Computed values

| compound | symmetry | system | theory | result | experiment |
|---|---|---|---|---|---|
| BeSiZr | P-6m2 | - | GGA-PBE | mass density 4.87 g cm⁻³; signed distance to the hull of all other phases (positive above) -96 meV per atom; cohesive energy 5.58 eV atom⁻¹; D(EF) 0.11 per eV per atom | BeSiZr (filled NiAs type, P63/mmc): density 4.95 g/cm³ (X-ray diffraction) |
| IrO4Ti | Cmmm | - | r²SCAN | mass density 7.94 g cm⁻³; signed distance to the hull of all other phases (positive above) 72 meV per atom; cohesive energy 5.93 eV atom⁻¹; D(EF) 0.38 per eV per atom | - |
| CuGeLuSe4 | Imma | - | r2SCAN+rVV10 | atomic volume 23.1 A^3/atom | - |
| antiperovskite CMn3Zn | Pm-3m | - | GGA-PBE | atomic volume 11.6 A^3/atom | - |
| CuVF8 | P21212 | - | r2SCAN+U | maximum magnetic moment on an individual atom 1.15 μ_B; magnetic polarization J 0.00 T; energy advantage of parallel spin alignment over the best alternative arrangement -118 meV per magnetic atom | - |
| AuTi2V | Fm-3m | - | r²SCAN | theoretical electronic band gap 0.00 eV | - |
| F6RbSb | R-3 | - | HSE | theoretical electronic band gap 7.75 eV | - |
| Na2Sr(AsO4)F | I4/mcm | - | r²SCAN | theoretical electronic band gap 4.64 eV | - |
| C4CuK3 | P6_3/mmc | - | r²SCAN | atomic volume 23.9 A^3/atom | - |
| AgO | R-3 | - | r²SCAN | ΔEf -0.12 eV atom⁻¹ | AgO (P21/c): formation enthalpy -12 kJ/mol (at 298 K) |
| BaCl2CsI | Pnma | - | GGA-PBE | mass density 3.68 g cm⁻³; signed distance to the hull of all other phases (positive above) 51 meV per atom; cohesive energy 3.51 eV atom⁻¹ | - |
| Na4P2Sr | R-3m | - | LAK | mass density 2.44 g cm⁻³; signed distance to the hull of all other phases (positive above) 37 meV per atom | - |
| CsFeO2 | P4_12_12 | - | GGA-PBE | net spin moment 0.00 μB per atom | - |
| Al2MgO4 | Imma | - | r²SCAN | net spin moment 0.00 μB per atom | - |
| CdLa2O6Zr | P2_1/c | - | r²SCAN | atomic volume 14.4 A^3/atom | - |
| Mn3Os | Cmcm | - | r²SCAN | maximum magnetic moment on an individual atom 3.51 μ_B; magnetic polarization J 0.76 T; spin polarization ratio at the Fermi energy (absolute value) 42 % | - |
| Cl4CrFe | P2_12_12 | - | r2SCAN+U+rVV10 | net spin moment 0.00 μB per atom | - |
| CuP3Si4 | Amm2 | - | HSE06 with spin-orbit coupling | ΔEg (smallest vertical gap minus band gap, HSE06 with SOC) 0.00 eV; HSE06 band gap reduction due to spin-orbit coupling 0.00 eV | - |
| F2MnNa2O4S | P-1 | element: Na | r²SCAN | binding energy averaged over all Na atoms in the crystal 3.97 eV atom⁻¹; average potential vs. Na metal for complete Na removal 3.97 V; ΔV/V0 on Na insertion (V0 = volume of the Na-free host) 25.2 %; energy of the fully Na-extracted structure relative to competing phases 31 meV per atom; theoretical gravimetric energy density (Na-ion cathode) 907 Wh/kg | - |
| Co8Fe5Mn3 | R-3m | - | r²SCAN | net spin moment 2.31 μB per atom | - |
| Cu4FeNaO8 | F-43m | - | r²SCAN | theoretical electronic band gap 0.59 eV | - |
| Cl3Cr | P6_3/mcm | - | r2SCAN+rVV10 | mass density 2.83 g cm⁻³; signed distance to the hull of all other phases (positive above) 42 meV per atom; cohesive energy 3.47 eV atom⁻¹ | Cl3Cr (phase not stated): density 2.8 g/cm³, cohesive energy 3.19 eV per atom (heats of formation) |
| BrLi7N2 | R-3m | start: r²SCAN | GW (G₀W₀@r2SCAN) | theoretical electronic band gap 2.93 eV | - |
| Ca3Li2 | R-3m | - | r2SCAN+rVV10 | ΔEf 0.02 eV atom⁻¹ | - |
| RaCuScSe3 | Cmcm | - | HSE | theoretical minimum vertical gap between the valence and conduction bands 1.78 eV; mass density 6.32 g cm⁻³; signed distance to the hull of all other phases (positive above) -58 meV per atom | - |
| AlInTe2 | I4/mcm | - | r²SCAN | mass density 5.27 g cm⁻³; signed distance to the hull of all other phases (positive above) 9 meV per atom; cohesive energy 3.10 eV atom⁻¹ | - |
| Sr3CaB8O16 | P-1 | - | r²SCAN | ΔEf -2.91 eV atom⁻¹ | - |
| dolomite-type C2MgO6Sr | - | - | HSE | theoretical electronic band gap 7.06 eV | - |
| AgB2CuSe4 | I-4 | - | HSEsol | theoretical minimum vertical gap between the valence and conduction bands 2.52 eV; mass density 6.02 g cm⁻³ | - |
| Rb2ThF6 | P-62m | - | r2SCAN+rVV10 | mass density 5.63 g cm⁻³; signed distance to the hull of all other phases (positive above) -31 meV per atom; cohesive energy 5.40 eV atom⁻¹ | - |
| Br2Cl3Cs3Rb2 | I4/mmm | - | r2SCAN+rVV10 | ΔEf -2.19 eV atom⁻¹ | - |
| BeLiO4P | R3 | - | a search for other structures (r2SCAN, from learned potentials' guesses) | energy difference E(lowest other structure found) − E(crystal) 12 meV per atom | - |